PBEsol predicts that SnAuCu [F4̄3m] has a bulk modulus K of 105 GPa.
PET-OMAD-S (machine-learned potential) gives lead hafnate [R3c] an atomic volume of 14 Å^3/atom. In experiments on PbHfO3 (Pbam), the volume is 14.12 Å³/atom (diffraction).
SevenNet-0+D3(BJ) (machine-learned potential) predicts that BaHfSb2O8 [C2/m] has a Voigt–Reuss–Hill shear modulus of 24.59 GPa, an isotropic Young's modulus in the Voigt–Reuss–Hill (VRH) scheme of 60.97 GPa, a Poisson's ratio (Voigt–Reuss–Hill average) of 0.240, a speed of sound (longitudinal, polycrystalline) of 3.582 km s⁻¹, a polycrystalline transverse sound velocity of 2.096 km s⁻¹ and a θD from elastic constants of 269.1 K.
r2SCAN+SOC predicts that PdMn₂Ge [P4/mmm] has a total magnetic moment per atom of 2.0 μB/atom.
PBEsol predicts that TlGaCu₂S₄ [I4̄2m] (remark: without LO-TO splitting) has a maximum zone-center phonon frequency (no LO-TO splitting) of 353 1/cm.
PET-MAD-S 1.6 (machine-learned potential) predicts that Ga₃CuCa [F222] has a highest zone-center phonon frequency of the computed cell of 251.2 1/cm.
r2SCAN gives HgSnSrO₂Br₂ [Cm] a crystal density of 6.140 g cm⁻³, an average nearest-neighbour interatomic distance of 2.445 Å, an a of 11.91 Å, a b-axis length of 3.966 Å, a unit-cell edge length c of 8.198 Å and an interaxial angle β in the conventional cell of 123.2 deg.
rVV10 predicts that MgGeS₂ [P6₃mc] (at the lattice parameters of MgSnS₂) (remark: without LO-TO splitting) has a maximum zone-center phonon frequency (no LO-TO splitting) of 337 1/cm.
TASK gives NiCoTe₂O₂ [P4mm] ((001) biaxial strain, ε∥ = +2.4%, ε⊥ = 0) a density of states N(E) averaged over approximately EF ± 0.2 eV of 0.563 states/eV per atom, a spin polarisation of the electronic states near the Fermi level of -13.94 % and a maximum atom-resolved spin moment of 2.567 Bohr magnetons.
r2SCAN+rVV10 predicts that AsAt₃ [R3̄] (3 GPa) has an atomic volume of 35 Å^3/atom.
HISS gives LaZnSi [P4/nmm] a density of states N(E) averaged over approximately EF ± 0.2 eV of 0.688 states/eV per atom, a Voigt–Reuss–Hill shear modulus of 22.83 GPa, an isotropic Young's modulus in the Voigt–Reuss–Hill (VRH) scheme of 60.18 GPa, a C11 of 76.68 GPa, a C12 of 37.21 GPa and a C13 of 42.68 GPa.
r2SCAN predicts that OsCu5 [Cmmm] (on the lattice of OsPt5) has a calculated electronic band gap of 0.0 eV.